{"formula": "swedenborgite BaCaFe4O7", "sg": "Pna21, orthorhombic", "xc": "r2SCAN+U", "rigidity modulus [GPa]": 33, "Young's modulus [GPa]": 90}
{"formula": "CsCl-type MgO", "xc": "DFT-HSE06", "theoretical energy gap [eV]": 4.19, "experimental value": "MgO (Fm-3m): band gap = 7.67 eV (ground-state structure, not zinc-blende; at Γ)"}
{"formula": "MnFe2O4", "sg": "Imma", "xc": "r2SCAN+U", "theoretical min. direct gap [eV]": 1.41}
{"formula": "rhombohedral Ti3Co4Cu", "sg": "R-3m, rhombohedral", "xc": "DFT-PBEsol", "rigidity modulus [GPa]": 35, "Young's modulus [GPa]": 101}
{"formula": "C40 TaSi2", "xc": "DFT-r2SCAN", "bulk modulus [GPa]": 196, "experimental value": "bulk modulus = 192.5 GPa (295 K, resonant ultrasound spectroscopy)"}
{"formula": "monoclinic Y2IrGe2", "sg": "C2/m, monoclinic", "xc": "DFT-r2SCAN", "bulk modulus [GPa]": 106}
{"formula": "TlBiSe2", "sg": "R-3m", "case": "(10-17) surface", "xc": "r2SCAN+rVV10", "γ_surf [J/m^2]": 0.39}
{"formula": "triclinic Ni9O10", "sg": "P-1, triclinic", "xc": "DFT-r2SCAN", "mass density [g/cc]": 6.50, "E_hull (compound itself excluded from the hull) [meV per atom]": 34, "cohesive energy [eV/atom]": 4.83}
{"formula": "hexagonal RuIr", "sg": "P-6m2, hexagonal", "xc": "DFT-r2SCAN", "atomic volume [A^3/atom]": 13.8}
{"formula": "monoclinic Ag2In2SeS3", "sg": "C2, monoclinic", "xc": "r2SCAN+rVV10", "E_form [eV/atom]": -0.54}
{"formula": "cubic Ag3PO4", "sg": "P-43n, cubic", "xc": "DFT-r2SCAN", "atomic volume [A^3/atom]": 13.6, "experimental value": "volume = 13.68 Å³/atom (diffraction)"}
{"formula": "orthorhombic CaY2BeO5", "sg": "Pnma, orthorhombic", "xc": "DFT-r2SCAN", "magnetization M [μ_B/atom]": 0.00}